DFT results

crystal  symmetry  system  functional  remark  result  measured
Ti4AuAl3  P4/mmm  -  HSE06  doubtful: it includes the strain energy of another functional's geometry  heat of formation -0.42 eV/atom  -
Li2SrNb2O7  I4/mmm  +1% biaxial strain in the (001) plane, other dimensions held  optB86b-vdW  -  computed band gap 1.64 eV  -
ScIn2YN4  Pmm2  on the lattice of ScGa2YN4  r2SCAN50  -  computed band gap 5.06 eV  -
CoAg2Cu2  I4/mmm  +2% biaxial strain in the (001) plane  mTASK  -  DOS near EF (about ±0.2 eV) 0.372 states/eV per atom; DOS spin polarization near EF -34.10 %; largest single-site spin moment (m_max) 2.007 μ_B  -
La2NiO4  Cmce  at 10 GPa  PBEsol  -  DOS near EF (about ±0.4 eV) 0.253 states/eV per atom; DOS spin polarization near EF -39.59 %; largest single-site spin moment (m_max) 0.402 μ_B  La2NiO4 (Cmce) at ambient pressure: ordered moment = 1.7 μB (for Ni, roughly, by neutron diffraction)
BiTaLi6O8  #42  uniaxial strain ∥ [010]: -2%  HSE06  -  lattice parameter along the a axis 12.01 Å; unit-cell parameter b 11.90 Å; lattice constant c 8.628 Å; mass per unit volume 6.031 g/cc; average nearest-neighbor distance 1.974 Å; minimum first-shell coordination distance d_min of Bi 2.000 Å  -
Cr2ScGe2  #139  -0.5% biaxial strain parallel to (001)  HSEsol  -  DOS near EF (about ±0.2 eV) 0.255 states/eV per atom; largest single-site spin moment (m_max) 3.458 μ_B; energy difference ΔE with respect to the unstrained lattice 0.476 meV per atom; direction-averaged in-plane stress σip (positive for tension) -0.932 GPa  -
MoF6 (molybdenum(VI) fluoride)  #229  at 6 GPa  r2SCAN+D3(BJ)  doubtful  me* 4.61 m_0  -
ordered Hf0.2Ti0.8W  #123  -  PBEsol  -  cell volume per atom 16.0 Å^3/atom  -
Co6NiGe4  P3m1  -  PBEsol  -  polycrystalline shear wave velocity 2.745 km/s; Debye temperature (elastic) 403.0 K  -
LaAu2CdGa2  P-3m1  +3% uniaxial strain along [0001], other dimensions held  r2SCAN  doubtful  energy difference ΔE with respect to the unstrained lattice 5.024 meV per atom  -
Al3GaP3Sb  #160  -  LDA  -  K0 78 GPa  -